Sc3PSe2 in C2/c | r²SCAN | DOS within ~0.4 eV of EF 0.437 states/eV per atom
Rh2NbZr2 in Immm | optB88-vdW | calculated bandgap energy 0.00 eV
Mg2RbCsSbP in P-3m1 | PET-OMat-S (machine-learned potential) | bulk elastic modulus 22 GPa
BiSr4Br5 in C2/m | PET-MAD-S 1.6 (machine-learned potential) | bulk elastic modulus 15 GPa
face-centered cubic tantalum | PBEsol | DOS within ~0.2 eV of EF 1.208 states/eV per atom | average electron speed at the Fermi level 5.712 10⁵ m/s | energy per atom referenced to the Cccm structure 151.6 meV/atom
Al8PtHgGd2Ge4 in C2/m | SevenNet-l3i5 (machine-learned potential) | volume per atom 20.4 Å³/atom
scheelite-type lead tungstate, +0.5% uniaxial strain parallel to [001] | HSEsol | calculated bandgap energy 4.45 eV [measured: unstrained PbWO4 (I41/a): optical gap 3.8 eV (Urbach fit of room-temperature absorption edge)]
WUN4 in P4/mmm, under biaxial strain of +1% in the (001) plane | SevenNet-l3i5 (machine-learned potential) | lowest zone-center optical phonon frequency (negative if imaginary) -219.2 cm^-1
lutetium sulfide (Lu2S3) in R-3m, under biaxial strain of +2% in the (0001) plane | MACE-MPA-0+D3(BJ) (machine-learned potential) | elastic strain energy 6.538 meV/atom | mean in-plane normal stress in the tension-positive convention 2.090 GPa
USbBi in P4/nmm, under biaxial strain of +2.4% in the (001) plane | PBEsol | a-axis length 4.457 Å | lattice parameter c 8.527 Å | volumetric mass density 11.15 g/cm3 | nearest-neighbor distance averaged over all atoms 3.081 Å | minimum first-shell coordination distance d_min of Sb 3.046 Å | maximum distance from Sb to its first-shell neighbors 3.182 Å
Cd3Ti5 in Cmmm | HSE06 | E_f 0.10 eV/atom
Sn2Fe2Ag4Se7S in Pm, P = 4 GPa | PBEsol+DMFT | largest paramagnetic-state d-shell local moment at long times 3.231 μB | largest instantaneous d-electron local moment 3.314 μB
Ni3MnFe in Cmcm | PBEsol (remark: doubtful: the run may have ended in a false, metastable or unconverged electronic or spin state) | total magnetic moment per atom 1.60 Bohr magnetons per atom
H4PdO2I2 in Pmna, P = 2.5 GPa | GW (G0W0@r2SCAN) | calculated bandgap energy 1.64 eV
Ge4Si7C in P3m1, under biaxial strain of +0.75% in the (0001) plane | HSE06 | calculated bandgap energy 0.00 eV
ZrHfS3 in C2/m, +1.6% uniaxial strain parallel to [100] | r²SCAN | maximum distance from Zr to its first-shell neighbors 2.623 Å | mean strain normal to the load axis -0.393 %